DFT results

Q: What does r2SCAN meta-GGA give for the (0001) surface of alpha-quartz SiO2 (P3121) (5.5 Å film)?
A: The VBM depth below vacuum is 8.59 eV.
Measurements on SiO2 (amorphous) find an ionisation energy of 9.4 eV.

Task: estimate the PBE+D3(BJ) result for PtSnS2Se2 (P2/m) (remark: doubtful: the gap is so narrow that the bands may be inverted).
Answer: orientationally averaged effective hole mass (harmonic average) 0.275 m_e

Task: estimate the MACE-MPA-0 (machine-learned potential) result for a neutral vacancy on the tantalum sublattice (site 2 of 3) in Ta3ZrC4 (P2_1/m) (32-site supercell, all Δμ = 0 relative to the elemental phases).
Answer: E_form 4.94 eV

Task: estimate the PBEsol+D3(BJ) result for the (100) surface of RbAuS (Cmcm) (9.9 Å film).
Answer: computed Eg (direct) 1.948 eV

Q: What does SevenNet-l3i5 (machine-learned potential) give for the (11-20) surface of GaAlNAs (P3m1) (3.6 Å film)?
A: The γ_surf is 0.11 J m⁻².

Q: What does DFT (PBEsol) give for a manganese-for-copper substitution (site 2 of 4) in Cu7Ag2Au3 (P-4m2) (7.14% Mn doping)?
A: The spin polarisation in the vicinity of the Fermi level is -11.33 %, the total magnetic moment per cell is 4.249 Bohr magnetons and the maximum spin magnetic moment on a single atom is 3.872 Bohr magnetons.

Q: What does DFT (PBE) give for CrB-type nickel monoboride(100) (7.2 Å thick layer) (remark: doubtful: it includes the strain energy of another functional's geometry)?
A: The γ_surf is 2.20 J m⁻².

Q: What does DFT (PBEsol) give for lead metaantimonate (P-31m)?
A: The computed band gap Eg is 1.98 eV.
When it is measured, the optical gap is 3.54 eV (taking the edge as indirect, at an unstated temperature, by diffuse reflectance, on a powder).

Q: What does DFT (PBE) give for MoGeSi (I4mm)?
A: The C33 is 386.1 GPa and the C44 is 162.6 GPa.

Q: What does DFT-LDA give for CoNi5Cu2 (Pm)?
A: The mean density of states in a window of roughly ±0.4 eV centred on EF is 1.264 states/eV per atom, the spin polarisation in the vicinity of the Fermi level is -52.41 % and the maximum spin magnetic moment on a single atom is 1.571 Bohr magnetons.

Q: What does PBE+D3 give for the (100) surface of Au3CuSn4 (C2/m) (10.8 Å film)?
A: The vacuum work function is 4.61 eV.

Task: estimate the r2SCAN meta-GGA result for a germanium-for-gallium substitution (site 7 of 7) in Ga7As3Sb4 (Cm) (3.57% Ge doping).
Answer: lattice parameter a 18.26 Å, unit-cell parameter b 4.219 Å, cell length c 10.29 Å, average bond length at the dopant site (4 nearest neighbors) 2.582 Å and relative variation of the volume per atom 0.622 %

Q: What does rev-vdW-DF2 give for a bismuth-for-selenium substitution (site 4 of 4) in Mo2WNbSe8 (P-6m2) (substitution level 1/24)?
A: The mean density of states in a window of roughly ±0.4 eV centred on EF is 0.387 states/eV per atom.

Q: What does r2SCAN meta-GGA give for the (100) surface of KNi2Se2 (I4/mmm) (7.7 Å film) (remark: doubtful: it includes the strain energy of another functional's geometry)?
A: The γ_surf is 0.43 J m⁻².

Task: estimate the DFT (PBE) result for the neutral hydrogen interstitial in TaBiBa2O6 (Pm) (simulation box of 30 atoms).
Answer: maximum atomic displacement in the host lattice 0.660 Å

Task: estimate the r2SCAN meta-GGA result for ordered Sc0.5Ga0.5N (P3m1).
Answer: E_f -1.22 eV atom⁻¹